Computed values

CAM-B3LYP run on ZnSiN2 (R3m), at 6 GPa finished: V/N = 10.2 Å^3/atom
PBEsol run on LaAg2Al2 (I4/mmm) finished: V/N = 20.9 Å^3/atom
Stillinger-Weber (force field) run on Hg4STe3 (Amm2) finished: V/N = 31.3 Å^3/atom
HSE06 run on MnHfCl6 (R-3) finished: V/N = 25.3 Å^3/atom
PET-MAD-S 1.6+D3(BJ) (machine-learned potential) run on Bi3SbS4F4 (Pm) finished: V/N = 18.7 Å^3/atom
LDA run on Ta4Rh3Au5 (Cm) finished: V/N = 15.8 Å^3/atom
mBEEF run on LuScAs2O8 (I-4) finished: V/N = 10.9 Å^3/atom
mBEEF run on SrRuO3 (I4/mcm), +1% uniaxial strain along [001] finished: V/N = 12.3 Å^3/atom [observed: unstrained SrRuO3 (Pnma): volume 12.08 Å³/atom (diffraction)]